Simulation summary

formula; symmetry; case; functional; result; lab value
CdCl2 (cadmium dichloride); R-3m, No. 166; +4.5% biaxial strain in the (0001) plane; PBE+D3(BJ); strain along the (0001) plane normal -4.677 %; -
BiTiI; P3m1, No. 156; at 1 GPa; r2SCAN+rVV10+SOC; mean atomic volume 27.5 Å^3/atom; -
21R-SiC; R3m; +4.5% uniaxial strain along [0001]; PET-MAD-S 1.6+D3(BJ) (machine-learned potential); mean atomic volume 10.6 Å^3/atom; unstrained SiC (P3m1): volume 10.34 Å³/atom (diffraction)
rock salt indium mononitride; -; -; LDA; mean atomic volume 12.3 Å^3/atom; InN (P63mc): volume 15.39 Å³/atom (diffraction)
SiPI; Ima2, No. 46; -; HSE06; calculated E_g 0.70 eV; -
TaP4; P4/mmm, No. 123; -; HSE03; calculated E_g 0.00 eV; -
AlBNSb; P3m1, No. 156; -; GGA-PBEsol; density of electronic states g(E) within roughly 0.2 eV on either side of the Fermi level 0.113 states/eV per atom; -
ReMo2WSe8; Pmm2, No. 25; -2% biaxial strain in the (010) plane; optB88-vdW; "density of electronic states g(E) within roughly 0.4 eV on either side of the Fermi level 0.216 states/eV per atom; strain energy E_s 9.393 meV/atom; direction-averaged in-plane stress σ_ip (positive for tension) -3.770 GPa"; -